{"compound": "C9H21Cl2N3OPt", "space_group": "P-1", "method": "HSE06", "theoretical minimum direct band gap [eV]": 4.33, "theoretical SOC-corrected band gap [eV]": 4.16, "theoretical minimum vertical band gap in the presence of SOC [eV]": 4.18}
{"compound": "ScY2LaSe6", "space_group": "R3", "method": "HSE06", "theoretical minimum direct band gap [eV]": 2.91, "theoretical SOC-corrected band gap [eV]": 2.62}
{"compound": "Ba4Bi2O", "space_group": "I4/mmm", "method": "GW (G₀W₀@r²SCAN)", "theoretical minimum direct band gap [eV]": 1.38, "VBM quasiparticle weight Z": 0.76, "Z factor at the conduction band edge": 0.77, "theoretical SOC-corrected band gap [eV]": 0.87, "theoretical minimum vertical band gap in the presence of SOC [eV]": 0.87}
{"compound": "V2BiYO8", "space_group": "I-4m2", "method": "HSE06", "theoretical minimum direct band gap [eV]": 4.39, "theoretical SOC-corrected band gap [eV]": 3.90, "theoretical minimum vertical band gap in the presence of SOC [eV]": 4.02, "experiment": "Bi0.5Y0.5VO4 (alloy, I41/amd): band gap 2.7 eV (diffuse reflectance onset)"}
{"compound": "LiCrVP2O10H2", "space_group": "P1", "method": "HSE06", "theoretical minimum direct band gap [eV]": 2.58}
{"compound": "KCuZnS2", "space_group": "Cmme", "method": "HSE06", "theoretical minimum direct band gap [eV]": 3.36, "theoretical SOC-corrected band gap [eV]": 3.32}
{"compound": "brüggenite (Ca(IO3)2·H2O)", "method": "HSE06", "theoretical minimum direct band gap [eV]": 5.15, "theoretical SOC-corrected band gap [eV]": 5.07, "theoretical minimum vertical band gap in the presence of SOC [eV]": 5.11}
{"compound": "scandium zirconate (Sc4Zr3O12)", "space_group": "P-1", "method": "HSE06", "theoretical minimum direct band gap [eV]": 5.87, "theoretical SOC-corrected band gap [eV]": 5.82}
{"compound": "C20H10Cl2N2", "space_group": "C2/c", "method": "HSE06", "theoretical minimum direct band gap [eV]": 2.38, "theoretical SOC-corrected band gap [eV]": 2.34}
{"compound": "CaSbAsO6", "space_group": "P-31c", "method": "HSE06", "theoretical minimum direct band gap [eV]": 5.23, "theoretical SOC-corrected band gap [eV]": 5.10, "theoretical minimum vertical band gap in the presence of SOC [eV]": 5.22}
{"compound": "CsPa(AsO4)2", "space_group": "P-3m1", "method": "HSE06", "theoretical minimum direct band gap [eV]": 4.71, "theoretical SOC-corrected band gap [eV]": 4.57, "theoretical minimum vertical band gap in the presence of SOC [eV]": 4.57}
{"compound": "RbTlBeF4", "space_group": "P21/m", "method": "r2SCAN", "theoretical minimum direct band gap [eV]": 5.50, "theoretical SOC-corrected band gap [eV]": 5.21}
{"compound": "TiInMnSe3", "space_group": "P21/m", "method": "HSE06", "theoretical minimum direct band gap [eV]": 1.38}
{"compound": "In2KCs3Cl6", "space_group": "C2/m", "method": "HSE06", "theoretical minimum direct band gap [eV]": 3.87, "theoretical SOC-corrected band gap [eV]": 3.83}
{"compound": "HgMgNaSb", "space_group": "F-43m", "method": "HSE06", "theoretical minimum direct band gap [eV]": 0.77, "theoretical SOC-corrected band gap [eV]": 0.24, "theoretical minimum vertical band gap in the presence of SOC [eV]": 0.53}
{"compound": "NaHBrCl", "space_group": "Cm", "method": "HSE06", "theoretical minimum direct band gap [eV]": 5.82, "theoretical SOC-corrected band gap [eV]": 5.71, "theoretical minimum vertical band gap in the presence of SOC [eV]": 5.71}
{"compound": "NpPbNaCl6", "space_group": "P-31c", "method": "HSE06", "theoretical minimum direct band gap [eV]": 3.72}
{"compound": "GaIn2I5", "space_group": "Cm", "method": "r²SCAN+rVV10", "theoretical minimum direct band gap [eV]": 2.17, "theoretical SOC-corrected band gap [eV]": 1.89}
{"compound": "Zn2GeSe4", "space_group": "I-4", "method": "HSE06", "theoretical minimum direct band gap [eV]": 2.02, "theoretical SOC-corrected band gap [eV]": 1.88, "theoretical minimum vertical band gap in the presence of SOC [eV]": 1.88}
{"compound": "MgSrGe2O6", "space_group": "C2/c", "method": "HSE06", "theoretical minimum direct band gap [eV]": 5.23, "theoretical SOC-corrected band gap [eV]": 5.21}
{"compound": "SnBa4Te5", "space_group": "I4", "method": "HSE06", "theoretical minimum direct band gap [eV]": 2.46, "theoretical SOC-corrected band gap [eV]": 2.12, "theoretical minimum vertical band gap in the presence of SOC [eV]": 2.36}
{"compound": "Tl4LiF5", "space_group": "I4/m", "method": "r2SCAN", "theoretical minimum direct band gap [eV]": 2.85, "theoretical SOC-corrected band gap [eV]": 2.73}
{"compound": "nitryl fluoride (NO2F)", "space_group": "P21/c", "method": "HSE06", "theoretical minimum direct band gap [eV]": 6.47, "theoretical SOC-corrected band gap [eV]": 6.47}
{"compound": "BiTeBr", "space_group": "P3m1", "method": "HSE06", "theoretical minimum direct band gap [eV]": 1.72, "theoretical SOC-corrected band gap [eV]": 0.62, "theoretical minimum vertical band gap in the presence of SOC [eV]": 0.64, "experiment": "smallest direct gap 0.59 eV (absorption edge), band gap 0.6 eV (polar trigonal layered, optical spectroscopy)"}